Simulation summary

Ag₄Mg₅Tl (space group P4/mmm) was studied in GGA-PBEsol, where its theoretical energy band gap equals 0.00 eV. C₂N₄O₄Te₃ (space group C2/c) (uniaxially strained by -1.2% along [010]) was studied in r2SCAN+D3(BJ), where its theoretical energy band gap equals 0.67 eV. Within r2SCAN+rVV10, Cr3Mn4 (space group I4/mmm) is found to have a theoretical energy band gap of 0.00 eV. Within r²SCAN, cadmium dolomite (MgCdC₂O₆) (uniaxial ε_[11-20] = -4.5%, ε_⊥ = 0) is found to have a theoretical energy band gap of 4.56 eV. Mg₆Te₅Se (space group C2/m) (shear strain of +1.2% between the [001] and [010] directions) was studied in M05, where its theoretical energy band gap equals 2.00 eV. In3Sc2N5 (space group C2/m) was studied in HSE, where its theoretical energy band gap equals 2.40 eV. Within HLE17, BeZnPb₂As₄ (space group I-42m) is found to have a theoretical energy band gap of 0.00 eV. As measured, HgTe (F-43m) has a band gap of 0 eV (a semimetal, at an unstated temperature). HgTe (space group P6₃/mmc) was studied in r²SCAN (remark: doubtful: it relaxed to a cell whose proportions differ from the given one's by over 8%), where its theoretical energy band gap equals 0.00 eV. HfZr₂Ag (space group P4/mmm) ((110)-plane biaxial strain: +2%) was studied in HSE, where its theoretical energy band gap equals 0.00 eV. K₅AgO₂Se (space group P4/mmm) was studied in r²SCAN, where its theoretical energy band gap equals 1.90 eV. Pt₂Cu₂Ga (space group R-3m) was studied in HSE, where its theoretical energy band gap equals 0.00 eV. Within r2SCAN-L, AgAu (space group Pmma) is found to have a theoretical energy band gap of 0.00 eV.